tetragonal GaBi (gallium bismide) (P4/nmm), (100)-oriented surface, 9.3 Å thick film by MS2 -> work function 4.1 eV
rock-salt scandium(III) nitride, (001)-oriented surface, 20.3 Å thick film by GGA-PBE -> work function 3.6 eV
WMoGe2, (10-10) film, about 8 Å thick by r²SCAN -> work function 4.5 eV
Nb (columbium), (110) slab, around 9 angstroms thick, outermost niobium swapped out for titanium by GGA-PBE -> work function 4.0 eV
MnP-type IrSi (Pnma), (001) surface, 9.4 Å film by GGA-PBE -> work function 4.8 eV; vs experiment: IrSi (Pnma): work function = 5.08 eV (photoemission in UHV)
orthorhombic LaSb2 (lanthanum diantimonide) (Cmce), (110)-oriented surface, 4.4 Å thick film by GGA-PBEsol -> work function 4.2 eV
orthorhombic ZrTi2N3 (Immm), (010)-oriented surface, 8.8 Å thick film by DFT-LDA -> work function 3.1 eV
GaAl2 (Immm), (001) surface, 17.4 Å film by GGA-PBE -> work function 4.2 eV